Calculated properties

r2SCAN+rVV10 predicts that monoclinic Ge2OsTe2 in P2_1/c has a ρ of 8.85 g/cm³, an energy above the convex hull of competing phases of 171 meV atom⁻¹ and a cohesive energy Ec of 4.24 eV/atom.

r2SCAN gives hexagonal Zr2B2N in P-6m2 a formation energy per atom of -1.25 eV/atom.

r2SCAN gives CoNi2Ga2Ge in P212121 a bulk modulus B of 157 GPa.

r2SCAN+rVV10 gives trigonal HgW2Se4 in P-3m1 a ρ of 9.66 g/cm³, an energy above the convex hull of competing phases of 15 meV atom⁻¹ and a cohesive energy Ec of 4.56 eV/atom.

r2SCAN gives the (110) surface plane of tetragonal Fe2Co7Al2B8 in I-4m2 a work function Φ of 5.05 eV.

r2SCAN+rVV10 gives the (110) surface plane of monoclinic ordered CdSb0.5As1.5 in C2 a surface energy σ of 0.60 J m-2.

r2SCAN gives orthorhombic CoFe2TeSe2 in Pmmn a volume per atom of 23.6 Å³ per atom.

PBEsol predicts that tetragonal RhO2 in I4/m (remark: the magnetic order is undecided) has a largest atomic magnetic moment of 0.20 Bohr magnetons, a μ_0M_s of 0.00 T, an unsigned degree of spin polarisation at EF of 0.00 % and an energy change from FM to the most stable non-FM ordering of -4 meV per magnetic atom.

PBEsol gives the (101) surface plane of monoclinic ZrTi3N3 in Cm a surface energy σ of 1.88 J m-2.

r2SCAN+U predicts that rhombohedral Cs3Mg3VW3O16 in R3c has a bulk modulus B of 21 GPa.

phonons alone in r2SCAN, at 300 K gives orthorhombic VCrB2 in Amm2 (spin-orbit: if heavy) a phonon contribution to the electrical resistivity at room temperature at the r2SCAN level, with any spin-orbit coupling (SOC) correction included of 15.36 μΩ cm and a conduction-electron mean free path at room temperature calculated with r2SCAN plus any correction for spin-orbit interaction of 6.1 nm.

Boltzmann equation in r2SCAN+rVV10 predicts that Se2S in P21/c (temperature: 300) has a BTE-calculated mean phonon thermal conductivity κph at room temperature using the r²SCAN functional of 1.24 W/m-K, a lowest principal lattice thermal conductivity at room temperature from the phonon Boltzmann equation with r2SCAN force constants of 0.38 W/m-K, a κL anisotropy (max/min) at room temperature from the r²SCAN phonon BTE of 7.54, a ⟨Γ/ω⟩ (phonon BTE, r2SCAN, 300 K) of 3.15 % and a relative coherence contribution to the lattice thermal conductivity at room temperature (BTE, r2SCAN) of 7.32 %.

r2SCAN+rVV10 predicts that rhombohedral Sn2S3 in R-3m has a volume per atom of 23.1 Å³ per atom. In the lab, Sn2S3 (Pnma) shows a volume of 23.34 Å³/atom (diffraction).

r2SCAN gives tetragonal Cu7S3Cl4 in I-4m2 a formation energy per atom of -0.48 eV/atom.

TASK predicts that rhombohedral ordered MgSe0.5S0.5 in R-3m has a computed smallest vertical gap minus fundamental gap at the TASK level of 0.78 eV.

r2SCANh predicts that 2H-SiC in P63mc has a computed bandgap energy of 3.23 eV. When it is measured, the band gap is 3.3 eV (2H, 298 K, indirect, approximate).